First-principles data

PET-OMat-S (machine-learned potential) run on Cr4MoN5 (P-6m2) (remark: without LO-TO splitting) finished: top zone-centre optical mode = 642 cm^-1
HSE run on tin(II) sulfide (SnS) (Pnma) (remark: doubtful: the k-points may have missed a band edge, or a crossing of bands) finished: calculated smallest direct gap = 1.328 eV [experiment: smallest direct gap = 1.3 eV (orthorhombic, bulk)]
r²SCAN run on ordered Na1.5Li1.5P (P3m1) (remark: doubtful: it includes the strain energy of another functional's geometry) finished: formation energy = -0.57 eV per atom
PBE+D3(BJ) run on ScB5N6 (Amm2) (remark: doubtful) finished: directionally averaged hole effective mass (harmonic mean) = 1.310 m_0
GGA-PBEsol run on ordered In0.5Sc0.5N (C2/m) finished: CBM effective mass = 0.44 m_0
MACE-MPA-0 (machine-learned potential) run on ZrTaSi2 (Pmmm) finished: V/N = 16.8 A^3/atom
GGA-PBE run on Ni2Co2GeSi3 (Pm) (remark: doubtful: it includes the strain energy of another functional's geometry) finished: formation energy = -0.44 eV per atom
MACE-MPA-0 (machine-learned potential) run on Zn2PdTi (P4/mmm), -0.8% biaxial strain in the (100) plane finished: energy relative to the unstrained structure = 0.220 meV per atom, mean in-plane stress (negative in compression) = -0.273 GPa
SCAN run on W2CSi (R-3m) finished: density of electronic states g(E) within roughly 0.2 eV on either side of the Fermi level = 0.519 states/eV per atom, Fermi-surface average of v_F = 5.332 10⁵ m/s
GGA-PBE run on SnZn3Te4 (P4/mmm) (remark: without LO-TO splitting) finished: top zone-centre optical mode = 137 cm^-1
revPBE run on WTi (Cmmm), -2% biaxial strain in the (001) plane finished: lowest Γ-point phonon frequency excluding acoustic modes (imaginary reported as negative) = 151.6 cm^-1
GGA-PBEsol run on ordered Sn0.5Ge2.5N4 (Pm), -1.2% biaxial strain in the (001) plane finished: longest N–neighbour distance in the first coordination sphere = 2.033 Å, strain along the (001) plane normal = 0.832 %
GGA-PBEsol run on sodium sulphate-V, +4.5% biaxial strain in the (001) plane finished: calculated smallest direct gap = 4.819 eV
PBE0@PBE run on HfSn3F10 (Pmmm), at 9 GPa finished: calculated smallest direct gap = 4.049 eV
GGA-PBE run on pyrite-type platinum diantimonide, +3% biaxial strain in the (001) plane finished: V/N = 24.5 A^3/atom [experiment: unstrained PtSb2 (Pa-3): volume = 22.28 Å³/atom (diffraction)]
WC run on γ-titanium aluminide (P4/mmm), on the lattice of TiGa finished: K_0 = 139 GPa [experiment: unstrained TiAl (γ, P4/mmm): bulk modulus = 111 GPa]
GGA-PBE run on Fe3Cr3Ta6C2 (Imm2) finished: V/N = 13.3 A^3/atom
WC run on TiGeO4 (Pmmm), +2% uniaxial strain along [100] finished: CBM effective mass = 0.42 m_0
PBE+U run on VZnInO4 (P2221) finished: calculated lowest unoccupied minus highest occupied band energy on the Brillouin-zone sampling grid (can exceed the band gap, 0 if smaller than 0.1 eV) = 1.24 eV
GGA-PBEsol run on wurtzite magnesium sulphide (remark: without LO-TO splitting) finished: top zone-centre optical mode = 338 cm^-1 [experiment: MgS (Fm-3m): highest zone-centre phonon = 240 cm⁻¹ (infrared spectroscopy)]
PET-MAD-S 1.6 (machine-learned potential) run on CsCuO2 (Cmcm) finished: V/N = 21.8 A^3/atom [experiment: volume = 21.59 Å³/atom (diffraction)]
r²SCAN run on Sr2CaHf2O7 (I4mm) finished: directionally averaged hole effective mass (harmonic mean) = 1.397 m_0
vdW-DF-cx run on TaZrSe4 (P-3m1) finished: density of electronic states g(E) within roughly 0.2 eV on either side of the Fermi level = 0.434 states/eV per atom
GGA-PBE run on Zn2MgO3 (P3m1) finished: CBM effective mass = 0.21 m_0
SevenNet-l3i5 (machine-learned potential) run on Ti2SnO6 (C222) (remark: without LO-TO splitting) finished: top zone-centre optical mode = 944 cm^-1
MACE-MPA-0 (machine-learned potential) run on NbZrO4 (P4/mmm) finished: V/N = 11.0 A^3/atom
HSE06@PBE run on BiSb3Se2Te4 (Cm), -1.6% biaxial strain in the (001) plane (remark: doubtful: the step to a band edge, which was taken from another method's bands, may not hold here) finished: calculated band gap = 0.00 eV
GGA-PBEsol run on Fe2CoCu (Cmmm) finished: mass density = 8.831 g/cc, average nearest-neighbor distance = 2.493 Å, unit-cell parameter a = 4.988 Å, cell parameter along the c axis = 2.515 Å, average distance from the Cu site to its 12 nearest neighbors = 2.497 Å
rSCAN run on PbSr3F8 (Pm-3m) (remark: doubtful: it includes the strain energy of another functional's geometry) finished: formation energy = -3.81 eV per atom
SevenNet-l3i5 (machine-learned potential) run on Co8WNbTi2 (Pmm2), +2% biaxial strain in the (010) plane finished: energy relative to the unstrained structure = 9.964 meV per atom, mean in-plane stress (negative in compression) = 6.186 GPa
GGA-PBE run on Ba3CaN2O (P4/mmm) finished: V/N = 24.9 A^3/atom
GGA-PBEsol run on CoRuAl2 (P4/mmm), +3% uniaxial strain along [001] finished: unit-cell parameter a = 2.887 Å, cell parameter along the c axis = 5.967 Å, mass density = 7.145 g/cc, average nearest-neighbor distance = 2.512 Å, minimum first-shell distance around Ru = 2.562 Å, longest Ru–neighbour distance in the first coordination sphere = 2.562 Å